Y3Au4Si4 (Immm), neutral silicon-on-gold antisite (Si_Au) (4-fold site), 33-atom cell; r2SCAN meta-GGA; electronic density of states near the Fermi level (within about 0.4 eV) 0.304 states/eV per atom
scheelite-type LuVO4 (I41/a), Dy substituting for Lu, 1 in 4; PBEsol+SOC; net spin magnetisation per cell 4.909 μB; largest local spin magnetic moment μ_spin 4.769 μB; maximum magnitude of the site-projected orbital moment 2.198 μB
wurtz-stannite Ag2CdSiS4, substitutional sodium impurity at the cadmium site (Na_Cd), 1 in 4; HSE06 hybrid DFT; theoretical largest energy gap near the Fermi level 2.237 eV; theoretical electronic gap between occupied and empty levels 0.000 eV; vs expt.: undoped Ag2CdSiS4 (Pmn21): band gap = 2.56 eV (powder, diffuse reflectance)
Ag2S (P212121), (001) surface, 10.6 Å film; SOGGA; theoretical lowest direct bandgap 0.347 eV; vs expt.: bulk Ag2S (P21/c): band gap = 1.1 eV (approximate)
Mo2Ir3Rh3 (P-6m2), substitutional platinum impurity at the iridium site (Pt_Ir), 1 in 9; rMS-RPBEl (remark: doubtful: it includes the strain energy of another functional's geometry); substitution energy E_sub 0.15 eV
Co3PdNi3 (I4mm), (100) face, 5.0 Å film; DFT (PBEsol); net spin moment 1.14 μB/atom
Hf2Ti3Rh (R-3m), neutral Hf-on-Rh antisite, 24-atom cell, from the pure elements; WC (remark: doubtful: it includes the strain energy of another functional's geometry); formation energy 3.55 eV
GeSeTe (Pmm2), sheet, 5 layers; HSE06+D3(BJ); theoretical bandgap 0.00 eV
InSn (P-6m2), substitutional lead impurity at the indium site (Pb_In), 1 in 18; OFR2 (remark: doubtful); electronic density of states near the Fermi level (within about 0.4 eV) 0.498 states/eV per atom
La3In2Ga2 (C2/m); DFT (PBEsol); formation energy per atom -0.57 eV/atom
ordered LiIn0.5Al0.5Se2 (I-42m), neutral copper interstitial (Cu_i), 40-atom cell; DFT (PBEsol); theoretical largest energy gap near the Fermi level 1.248 eV; theoretical electronic gap between occupied and empty levels 0.000 eV
CoPd2Al3 (P4/mmm), Ru substituting for Co, 1 in 4; HSE06 hybrid DFT (remark: doubtful: it relaxed to a cell whose proportions differ from the given one's by over 8%); electronic density of states near the Fermi level (within about 0.4 eV) 0.250 states/eV per atom; spin polarisation near the Fermi level 13.84 %; net spin magnetisation per cell 4.342 μB; largest local spin magnetic moment μ_spin 1.599 μB